compound & space group & case & functional & result & lab value \\
\hline
full-Heusler SnTiCo2 & - & - & optB86b-vdW & spin moment of Co 1.04 μB; spin moment of Ti 0.02 μB & ordered moment = 1.03 μB (for Co, Moment per Co) \\
rutile CoF2 & - & - & PBEsol & spin moment of Co 2.50 μB & ordered moment = 2.57 μB (rutile, powder, for Co, neutron diffraction) \\
Co2Na7O6 & No. 15 & at the r2SCAN geometry & r2SCAN with its own U and V & spin moment of Co 2.75 μB & - \\
perovskite CoKF3 & No. 221 & - & rev-vdW-DF2 & spin moment of Co 2.47 μB & ordered moment = 3.3 μB (perovskite, for Co) \\